CsCl-type LaZn (Pm-3m): theory against experiment

Band gap. Calculations give 0.00 eV with revPBE, 0.00 eV with rev-vdW-DF2, 0.00 eV with mBEEF, 0.00 eV with PBEsol+D3(BJ), 0.00 eV with DFT-PBE, 0.00 eV with BLYP, 0.00 eV with PBEsol+SOC, 0.00 eV with PW91, 0.00 eV with DFT-r2SCAN, 0.00 eV with r2SCAN+SOC, 0.00 eV with DFT-HSE06, 0.00 eV with MS2, 0.00 eV with WC and 0.00 eV with DFT-PBEsol. In the lab it is 0 eV (B2, a metal, no gap).

Formation energy. Calculations give -0.253 eV/atom with PBEsol+D3(BJ), -0.182 eV/atom with AM05, -0.352 eV/atom with PET-OMAD-S (machine-learned potential), -0.327 eV/atom with PET-OMat-S (machine-learned potential), -0.321 eV/atom with rSCAN, -0.327 eV/atom with r2SCAN+SOC, -0.316 eV/atom with DFT-PBE, -0.294 eV/atom with PBE+D3, -0.295 eV/atom with PBE+D3(BJ), -0.3 eV/atom with the RPA on formation and cohesion (on PBEsol's orbitals), -0.283 eV/atom with DFT-PBEsol, -0.317 eV/atom with PET-MAD-S 1.6 (machine-learned potential), -0.329 eV/atom with DFT-r2SCAN and -0.319 eV/atom with r2SCAN+rVV10. In the lab it is -60 kJ/mol, or -0.311 eV per atom (formation enthalpy, give or take 0.053, at 298 K, by solution calorimetry in tin).

Lattice constant a. Calculations give 3.763 Å with DFT-PBE and 3.753 Å with DFT-r2SCAN. Measurements give 3.76 Å (B2), 3.75 Å (B2 (CsCl type)), 3.758 Å (cubic) and 3.759 Å (CsCl type, 298 K).